First-principles data

Q: What does r2SCAN give for LiRhBi (P4/nmm)?
A: The formation energy is -0.41 eV per atom.

Q: What does r2SCAN give for the (010) surface of Ga2AlN3 (Imm2)?
A: The ionization potential is 6.04 eV.

Q: What does PBEsol+U+V give for orthorhombic NdCrO3 (element: Cr)?
A: The mean U by linear response is 6.45 eV, the mean V to the ligands by linear response is 0.92 eV and the d share of the valence-band top by PBEsol+U+V is 17 %.

Q: What does r2SCAN give for Sm4Mg3Al (R-3m)?
A: The shear modulus is 25 GPa and the Young's modulus is 64 GPa.

As measured, AgTaS3 (Cmcm) has a volume of 18.39 Å³/atom (diffraction).
Task: estimate the r2SCAN result for AgTaS3 (Cmcm).
Answer: volume 18.6 Å³ per atom

Task: estimate the r2SCAN+rVV10 result for beta-BiTaO4.
Answer: formation energy -2.47 eV per atom

Task: estimate the r2SCAN result for K2HoWO4(PO4) (Ibca).
Answer: shear modulus 26 GPa and Young's modulus 69 GPa

Task: estimate the G0W0 with spin-orbit coupling result for Te5O4F22 (I4_1/a).
Answer: computed band gap 7.46 eV

Q: What does PBEsol give for a (100)-oriented surface of C15 HfNi2 (Fd-3m) (no spin)?
A: The work function is 4.12 eV.

Task: estimate the r2SCAN result for GdSnSbO6 (P312).
Answer: shear modulus 71 GPa and Young's modulus 185 GPa

Task: estimate the PBEsol result for ordered Ta0.375Nb0.625 (P4/mmm).
Answer: net magnetic moment 0.00 μB per atom

Task: estimate the HSE06 result for Mg2InSbN4 (Pmn21).
Answer: volume 13.8 Å³ per atom